Computed values

Within DFT (LDA), an ultrathin sheet of alpha-HgI$_{2}$ (1 layer) is found to have an EA of 4.51 eV.

Se substituting for Cl in LiCl in P3m1 (1 in 18) was studied in DFT-PBE, where its ΔE$_{sub}$ equals 3.40 eV.

Within DFT-r2SCAN, a Ga-on-Si substitution (next to 1 Ge and 3 Sn) in ordered Sn$_{0.5}$Ge$_{0.25}$Si$_{0.25}$ in P3m1, #156 (1 in 8) (remark: doubtful) is found to have a ΔE$_{sub}$ of -0.37 eV.

Within PET-OMAD-S (machine-learned potential), the (001) B20 CoSi surface (11.1 Å film) is found to have a surface energy γ of 2.18 J m⁻².

the (10-10) rhombohedral AlF$_{3}$ surface (7.1 Å film) was studied in DFT-PBE (remark: doubtful: it includes the strain energy of another functional's geometry), where its surface energy γ equals 0.85 J m⁻².

the (001) tetragonal scheelite KO$_{4}$I surface (6.5 Å film) was studied in DFT (LDA), where its ionization potential (IP) equals 7.84 eV.

InGaPAs in Pm was studied in HSE06@PBE, where its theoretical E$_{g}$^dir equals 1.183 eV.

Within DFT-PBEsol, a neutral missing O atom (site 1 of 4) in ordered Hf$_{0.75}$Zr$_{0.25}$O$_{2}$ in P-4m2, #115 (48-atom cell) is found to have a greatest distance moved by any host atom of 0.100 Å.

Ga$_{2}$ScAlO$_{6}$ in Cm, #8 was studied in SevenNet-l3i5 (machine-learned potential), where its isotropic aggregate V$_{S}$ equals 3.906 km s⁻¹ and its Debye temperature (elastic) equals 581.9 K.

Within DFT-HSE06, a neutral missing O atom in Ba$_{2}$ZrTiO$_{6}$ in Fm-3m, #225 (40-atom cell) is found to have a theoretical max. energy gap near E$_{F}$ of 2.153 eV, a theoretical gap between the highest occupied and lowest unoccupied levels of 0.000 eV, a net spin magnetization integrated over the cell of 2 μ_B and a maximum local spin moment of 0.167 μ_B. Experimentally, undoped Ba2ZrTiO6 (alloy, Pm-3m) has a band gap of 3.3 eV (diffuse reflectance).

the (010) Sc$_{2}$AlIn$_{3}$N$_{6}$ surface in C2/m, #12 (4.8 Å film) was studied in DFT-r2SCAN (remark: doubtful: it includes the strain energy of another functional's geometry), where its surface energy γ equals 2.19 J m⁻².

SnGeSi2O8 in P1 was studied in BLYP, where its atomic volume equals 16.1 Å³ per atom.